Calculated properties

According to r²SCAN+D3(BJ), the neutral Sb vacancy (site 2 of 2) in Bi₂Sb₂Se₃Te₃ (Cm) (relative to the pure elements, supercell of 30 atoms) has a defect formation energy of 2.3 eV. At the rev-vdW-DF2 level, FeB-type titanium monosilicide (Pnma) shows a density of states N(E) averaged over approximately E_F ± 0.2 eV of 0.317 states/eV per atom. According to DFT-PBE, Li₄H₃ZnN₃ (Imm2) has a static dielectric constant of 12. According to DFT-PBE, rocksalt silicon carbide (Fm3̄m) has a mean atomic volume of 8 Å³ per atom. In the lab, SiC (R3m) shows a volume of 10.35 Å³/atom (diffraction).